{"formula": "InSb2Zn2", "sg": "No. 164", "xc": "MACE-MPA-0 (machine-learned potential)", "remark": "without LO-TO splitting", "maximum zone-center phonon frequency (no LO-TO splitting) [1/cm]": 140}
{"formula": "Au2U", "sg": "No. 65", "case": "(001) in-plane biaxial strain of +1%", "xc": "HSE06", "calculated electronic band gap [eV]": 0.00}
{"formula": "C17H22B10", "sg": "No. 2", "case": "pressure: 0.5 GPa", "xc": "TASK", "remark": "doubtful", "harmonic mean of the directional hole effective masses [m_e]": 5.509}
{"formula": "Fe12NiPd3", "sg": "No. 221", "case": "lattice fixed to that of Fe12Co3Ni", "xc": "AM05", "magnetic moment per atom [μB/atom]": 2.10}
{"formula": "Ca3N2", "sg": "P63/mmc", "xc": "PBEsol+D3(BJ)", "cell volume per atom [Å³ per atom]": 18.1}
{"formula": "Cu2ZnSnO4", "sg": "P-1", "case": "P-1 order", "xc": "HSE06", "calculated electronic band gap [eV]": 1.85}
{"formula": "C14 Laves phase Cr2Ti", "case": "(0001) in-plane biaxial strain of -1%", "xc": "HISS", "calculated electronic band gap [eV]": 0.00}
{"formula": "AuHf2Pt3Zr2", "sg": "No. 1", "xc": "r2SCAN", "cell volume per atom [Å³ per atom]": 19.1}
{"formula": "C7H3ClN2O2", "sg": "No. 2", "case": "pressure: 1.5 GPa", "xc": "r²SCAN+D3(BJ)", "unit-cell edge length a [Å]": 6.891, "unit-cell parameter b [Å]": 7.105, "c [Å]": 7.558, "theoretical density [g/cm^3]": 1.828, "mean nearest-neighbour distance [Å]": 1.222, "minimum first-shell coordination distance d_min of N [Å]": 1.156, "lab value": "C7H3ClN2O2 (P-1): a = 7.226, b = 7.761, c = 7.797 Å (single crystal, 294 K, single-crystal X-ray diffraction, on the paper's own axes)"}
{"formula": "HPS5Zn2", "sg": "No. 2", "xc": "PBEsol+D3", "harmonic mean of the directional hole effective masses [m_e]": 1.234}
{"formula": "Co9CuFe2", "sg": "No. 123", "xc": "LDA", "remark": "doubtful: it includes the strain energy of another functional's geometry", "formation energy per atom [eV atom⁻¹]": 0.08}
{"formula": "O3PbZn2", "sg": "No. 71", "case": "lattice fixed to that of BaZn2O3", "xc": "LDA", "bulk modulus K [GPa]": 124}
{"formula": "Co7CuNb3Ti", "sg": "No. 160", "case": "[11-20] axis strained uniaxially by -4.5%", "xc": "r2SCAN", "unit-cell edge length a [Å]": 4.738, "c [Å]": 23.31, "theoretical density [g/cm^3]": 9.111, "mean nearest-neighbour distance [Å]": 2.402, "minimum first-shell coordination distance d_min of Ti [Å]": 2.632, "longest Ti–neighbour distance in the first coordination sphere [Å]": 2.901}
{"formula": "Co5Ge3Pd", "sg": "No. 38", "xc": "MACE-MPA-0 (machine-learned potential)", "bulk modulus K [GPa]": 167}
{"formula": "La2Sb4Zn", "sg": "No. 115", "xc": "HSE06", "remark": "doubtful: it includes the strain energy of another functional's geometry", "formation energy per atom [eV atom⁻¹]": -0.94}
{"formula": "Zr4Rh4SbAs3", "sg": "P-43m", "case": "-2.25% uniaxial strain along [001]", "xc": "GLLB-SC", "harmonic mean of the directional hole effective masses [m_e]": 0.340}
{"formula": "GaRbTe2", "sg": "No. 40", "xc": "TASK", "effective mass of electrons [m_e]": 1.11}
{"formula": "Ag2CuSn", "sg": "No. 156", "xc": "LDA", "cell volume per atom [Å³ per atom]": 17.0}
{"formula": "CoNi3", "sg": "No. 194", "case": "(0001) in-plane biaxial strain of +2.4%", "xc": "MS-B86bl", "remark": "doubtful: the cells may be in different spin or electronic states, so their differences needn't come from the stated change", "average DOS within approximately ±0.2 eV of the Fermi level [states/eV per atom]": 0.935, "spin polarization around the Fermi energy [%]": -68.59, "maximum local spin moment [μB]": 1.954, "lab value": "unstrained CoNi3 (alloy, Fm-3m): ordered moment 1.9 μB (for Co, neutron diffuse scattering)"}
{"formula": "O9Sr3Ta2Ti", "sg": "No. 164", "xc": "r²SCAN+D3(BJ)", "cell volume per atom [Å³ per atom]": 12.7}
{"formula": "HfPt2Y", "sg": "No. 123", "xc": "SOGGA", "formation energy per atom [eV atom⁻¹]": -1.05}
{"formula": "Fe2O9RuSr3", "sg": "No. 164", "case": "+1% (11-20) biaxial strain, out-of-plane dimension fixed", "xc": "HSE06", "maximum local spin moment [μB]": 3.971}
{"formula": "MgNiO6Sn2", "sg": "No. 146", "case": "spin-restricted", "xc": "PBEsol+U", "calculated electronic band gap [eV]": 0.00}
{"formula": "L12 Pd3Ti", "case": "(111) in-plane biaxial strain of -2.4%", "xc": "optB88-vdW", "remark": "doubtful: the average over energy may be far from the value at the Fermi level itself, and can even change the other way", "average DOS within approximately ±0.2 eV of the Fermi level [states/eV per atom]": 0.579, "mean carrier speed at the Fermi energy [10⁵ m/s]": 2.163}
{"formula": "Cd2Ge3O8", "sg": "No. 12", "case": "+2.4% strain along [100], no Poisson relaxation", "xc": "r2SCAN", "strain energy per atom [meV atom⁻¹]": 4.298, "uniaxial tensile stress (negative in compression) [GPa]": 5.507}
{"formula": "Au2N2C2SO", "sg": "Pm", "case": "on the lattice of Ag2N2C2SO", "xc": "rev-vdW-DF2", "bulk modulus K [GPa]": 18}
{"formula": "MoN4Zr4", "sg": "No. 87", "xc": "PET-OMAD-S (machine-learned potential)", "cell volume per atom [Å³ per atom]": 12.4}
{"formula": "MnCoPt6", "sg": "P4mm", "xc": "r2SCAN", "remark": "doubtful: it includes the strain energy of another functional's geometry", "formation energy per atom [eV atom⁻¹]": -0.32}
{"formula": "AgIn5La", "sg": "No. 123", "case": "(001) in-plane biaxial strain of -1.5%", "xc": "r2SCAN", "(001) out-of-plane strain [%]": 1.681}
{"formula": "AuCd3Sr2", "sg": "No. 44", "xc": "r2SCAN", "theoretical density [g/cm^3]": 6.883, "mean nearest-neighbour distance [Å]": 3.038, "unit-cell edge length a [Å]": 4.929, "unit-cell parameter b [Å]": 8.156, "c [Å]": 8.514, "avg. NN distance at the Cd site (3 neighbors) [Å]": 2.849}
{"formula": "CuSiY", "sg": "No. 194", "xc": "PET-OMat-S (machine-learned potential)", "formation energy per atom [eV atom⁻¹]": -0.69}
{"formula": "ordered Cd0.6Mg0.4Te", "sg": "No. 160", "case": "+2.4% (0001) biaxial strain, out-of-plane dimension fixed", "xc": "r2SCAN", "mean nearest-neighbour distance [Å]": 2.852, "minimum first-shell coordination distance d_min of Te [Å]": 2.825, "longest Te–neighbour distance in the first coordination sphere [Å]": 2.884}